First-principles data

[SevenNet-l3i5 (machine-learned potential)] Al2B3P4As (space group No. 160): bulk modulus B = 105 GPa
[GW (G₀W₀@PBE)] ordered Ga0.25Al0.75Sb (space group No. 215): computed band-gap energy = 1.04 eV
[r2SCANh] CaTe2O5 (space group No. 15): computed band-gap energy = 3.84 eV
[GFN1-xTB (tight binding)] W3TaS5Se3 (space group No. 8), biaxial ε∥ = +1%, (100) plane: D(E) averaged from about 0.4 eV below to about 0.4 eV above EF = 0.415 states/eV per atom
[PBEsol] chalcopyrite zinc silicon diarsenide (space group No. 122), biaxial ε∥ = -3.6%, (110) plane: energy relative to the unstrained structure = 28.55 meV/atom, average in-plane normal stress (+ tensile, − compressive) = -5.960 GPa
[PBEsol] WV2HfO10 (space group No. 75): median of the energy distribution of optical transitions = 5.235 eV
[EAM (force field)] Co3Ni (space group No. 129) (remark: without LO-TO splitting): highest phonon wavenumber at q = 0 (without LO–TO splitting) = 317 cm-1
[PBEsol] Re4Fe2PdNi3 (space group P4mm): E_f = 0.15 eV atom⁻¹
[rev-vdW-DF2] Mo3S4Se2 (space group No. 8) (remark: doubtful): electron effective mass m* = 0.63 m₀
[mBEEF] Mg3AuRh4 (space group No. 141), 7.5 GPa: D(E) averaged from about 0.4 eV below to about 0.4 eV above EF = 0.748 states/eV per atom
[r2SCAN] AmO2 (americium(IV) oxide) (space group No. 141): largest local spin magnetic moment μ_spin = 5.370 μB
[optB88-vdW] Al5W2Ti (space group No. 123): cell volume per atom = 15.4 Å³ per atom
[SevenNet-0 (machine-learned potential)] Au5Ir (space group No. 65): E_f = 0.22 eV atom⁻¹
[MS1] CuFeC5N6O (space group No. 107), biaxial ε∥ = +1.6%, (110) plane: magnetization M = 0.07 μB/atom
[r2SCAN] MnFe3PdNi5 (space group Pmm2) (remark: doubtful: it relaxed to a cell whose proportions differ from the given one's by over 8%): E_f = -0.10 eV atom⁻¹
[WC] Ca3Mg2Ge4 (space group C2/m): E_f = -0.58 eV atom⁻¹
[PBEsol] In3Co4Ge (space group No. 123), 10 GPa: length of lattice vector a = 2.881 Å, lattice parameter c = 12.63 Å, ρ_calc = 10.35 g/cm³, nearest-neighbor distance averaged over all atoms = 2.535 Å, mean first-shell distance at the In site = 2.749 Å
[r2SCAN] C14H12O8S4 (space group No. 2), uniaxially strained by +3.6% along [100], zero transverse strain: computed band-gap energy = 1.02 eV
[GFN1-xTB (tight binding)] GeC (space group P63/mmc), -2.4% uniaxial strain along [0001] (remark: doubtful: it relaxed to a cell whose proportions differ from the given one's by over 8%): lowest optical-branch frequency at the BZ center (negative for an imaginary mode) = 21.08 cm-1
[PBEsol] V2ErCs3O8 (space group No. 164): E_f = -2.57 eV atom⁻¹
[SevenNet-0 (machine-learned potential)] RuTi4 (space group No. 166): bulk modulus B = 145 GPa
[HSE06] TiCu2N2 (space group No. 164): cell volume per atom = 10.2 Å³ per atom
[BEEF-vdW] α-elemental tantalum, shear strain of +2.25% between the [001] and [110] directions: D(E) averaged from about 0.2 eV below to about 0.2 eV above EF = 1.397 states/eV per atom, Fermi-surface average of vF = 5.685 10⁵ m/s, energy relative to the unstrained structure = 2.039 meV/atom, τ = 1.667 GPa
[PBEsol0] CsCl-type lithium bromide: computed Eg (direct) = 5.607 eV; vs expt.: LiBr (Fm-3m): band gap = 7.6 eV
[PBEsol] HgLi3Ir8Ge4 (space group No. 139): bulk modulus B = 179 GPa
[r2SCAN] Bi4Li3La3 (space group No. 220): harmonic mean of the directional hole effective masses = 0.399 m₀
[optB88-vdW] Hf2MoAs6 (space group C222) (remark: doubtful: it includes the strain energy of another functional's geometry): E_f = -0.28 eV atom⁻¹
[PBEsol] NiRu6Fe2Sc3 (space group No. 166): cell volume per atom = 14.9 Å³ per atom
[r2SCAN+SOC] Zr4MgN5 (space group No. 71): D(E) averaged from about 0.2 eV below to about 0.2 eV above EF = 0.241 states/eV per atom
[PBEsol] Cu3Al4Co (space group No. 156): E_f = -0.13 eV atom⁻¹
[TM] Sn2InAuNi8 (space group No. 156): D(E) averaged from about 0.4 eV below to about 0.4 eV above EF = 0.859 states/eV per atom
[PBEsol] Tl2PdF3Br (space group Amm2): harmonic mean of the directional hole effective masses = 0.869 m₀